Task: estimate the GGA-PBEsol result for Ga7N4P3 (space group R3m) (under uniaxial strain of +2% in the [0001] direction).
Answer: energy difference ΔE with respect to the unstrained lattice 3.939 meV/atom and σ (uniaxial, tension positive) 4.313 GPa

Task: estimate the GGA-PBE result for Zn5SSe3Te (space group Imm2) (remark: without LO-TO splitting).
Answer: highest-frequency Γ mode without LO–TO splitting 277 cm^-1

Task: estimate the r²SCAN result for CuFeC2O6 (space group R-3) (biaxially strained by -0.75% in the (0001) plane).
Answer: largest local magnetic moment (spin contribution) 1.417 Bohr magnetons

Task: estimate the GGA-PBE result for Sr4Bi3 (space group I-43d) (+1.2% [110]/[001] shear strain).
Answer: energy difference ΔE with respect to the unstrained lattice 0.153 meV/atom and shear stress component 0.119 GPa

Q: What does LDA give for Sn (space group Pm-3m) (remark: doubtful)?
A: The N(E) within ~0.4 eV of EF is 0.537 states/eV per atom.

Task: estimate the WC result for Ru2FeSn (space group Fm-3m) (+2.4% biaxial strain in the (001) plane).
Answer: magnetic moment per atom 1.04 Bohr magnetons per atom
In the lab, unstrained Ru2FeSn (Heusler, Fm-3m) shows a saturation moment per atom of 0.825 μB (77 K, in a field of 7 kOe).

Task: estimate the LDA result for Ti4Ge3C (space group P-43m).
Answer: calculated electronic band gap 0.00 eV

Task: estimate the HSE06 result for NaLaHf2O6 (space group P4/mmm).
Answer: calculated electronic band gap 5.01 eV

Q: What does GGA-PBEsol give for BaSrTi2O6 (space group I4mm) (biaxially strained by -2.4% in the (001) plane)?
A: The electron band mass is 0.57 m₀.

Task: estimate the GGA-PBEsol result for RbKO (space group P4/nmm) (remark: without LO-TO splitting).
Answer: highest-frequency Γ mode without LO–TO splitting 344 cm^-1

Task: estimate the GGA-PBE result for HfWN2 (space group P-6m2).
Answer: N(E) within ~0.2 eV of EF 0.165 states/eV per atom and mean Fermi velocity ⟨vF⟩ 2.613 10⁵ m/s

Q: What does revPBE+D3(BJ) give for a sheet of GaS (+1.6% uniaxial strain in its plane, at right angles to a shortest lattice vector, other dimensions held) (remark: without LO-TO splitting)?
A: The highest-frequency Γ mode without LO–TO splitting is 365 cm^-1.

Q: What does GGA-PBE give for a sheet of SnBrI (on the lattice of PbBrI)?
A: The electron band mass is 0.30 m₀.

Task: estimate the r²SCAN result for NaTi6Mn2O13 (space group R-3).
Answer: largest local magnetic moment (spin contribution) 4.440 Bohr magnetons

Task: estimate the Stillinger-Weber (force field) result for CdHg2Zn2S5 (space group Imm2) (biaxially strained by -1.5% in the (010) plane).
Answer: volume per atom 22.5 Å3/atom

Q: What does GGA-PBEsol give for AlCu (space group P4/mmm)?
A: The bulk modulus is 125 GPa.

Q: What does GGA-PBE give for KScTi2O6 (space group Amm2)?
A: The calculated electronic band gap is 2.50 eV.

Task: estimate the GGA-PBE result for LaY2LuO6 (space group Cm) (biaxially strained by +0.75% in the (100) plane).
Answer: volume per atom 14.6 Å3/atom

Q: What does LDA give for B1 NbC (biaxially strained by -0.8% in the (001) plane)?
A: The lowest ω_opt(Γ) (< 0 if imaginary) is 539.9 cm^-1.

Q: What does GGA-PBEsol give for LaPd2Ge2 (space group I4/mmm)?
A: The c-axis resistivity–mean free path product is 8.640 10⁻¹⁶ Ω m².

Task: estimate the GGA-PBE result for GeTiO4 (space group P-42_1m) (biaxially strained by +1.6% in the (001) plane).
Answer: calculated electronic band gap 1.51 eV

Task: estimate the HSE06@PBE result for WMoTe4 (space group P-3m1) (-0.75% biaxial strain in the (0001) plane).
Answer: calculated electronic band gap 1.08 eV

Task: estimate the PBEsol+D3 result for CdZnSeTe (space group Pm) (-2% biaxial strain in the (001) plane).
Answer: calculated smallest direct gap 0.602 eV

Task: estimate the PET-MAD-S 1.6 (machine-learned potential) result for In2ClBr (space group Amm2).
Answer: heat of formation -0.91 eV atom⁻¹

Task: estimate the GW (G0W0 from PBEsol) result for NaO (space group P-62m).
Answer: calculated smallest direct gap 5.414 eV

Task: estimate the PBE+U result for CaNdCrO4 (space group C2/m).
Answer: volume per atom 13.0 Å3/atom

Task: estimate the GGA-PBE result for BiAlO3 (space group R-3c).
Answer: mass density 8.518 g/cm^3, average nearest-neighbor distance ⟨dNN⟩ 2.024 angstrom, a 5.415 angstrom, cell parameter along the c axis 13.08 angstrom and mean Bi-site bond distance (CN = 12) 2.704 angstrom
Experimentally, BiAlO3 (perovskite, R3c) has a density of 8.201 g/cm³ (from unit-cell volume).

Task: estimate the WC result for double perovskite Ba2CoMoO6.
Answer: N(E) within ~0.2 eV of EF 0.456 states/eV per atom, spin polarization near the Fermi level -100 % and largest local magnetic moment (spin contribution) 2.578 Bohr magnetons
Experimentally, Ba2CoMoO6 (Fm-3m) has an ordered moment of 2 μB (for Co, 4 K, neutron diffraction).

Q: What does rev-vdW-DF2 give for cubic perovskite CsGeCl3?
A: The lowest ω_opt(Γ) (< 0 if imaginary) is -96.45 cm^-1.

Q: What does SevenNet-0 (machine-learned potential) give for YAlN2 (space group P3m1)?
A: The heat of formation is -1.24 eV atom⁻¹.

Q: What does GGA-PBE give for CuTi (space group Cmcm) (remark: doubtful: it includes the strain energy of another functional's geometry)?
A: The heat of formation is -0.02 eV atom⁻¹.
When CuTi (P4/nmm) is measured, the formation enthalpy is -22.2 kJ/mol (powder, calorimetry).

Q: What does LDA give for HfZr2N3 (space group P21/m) (remark: doubtful: it includes the strain energy of another functional's geometry)?
A: The energy per atom referenced to the P2/m atomic arrangement is -2.990 meV/atom.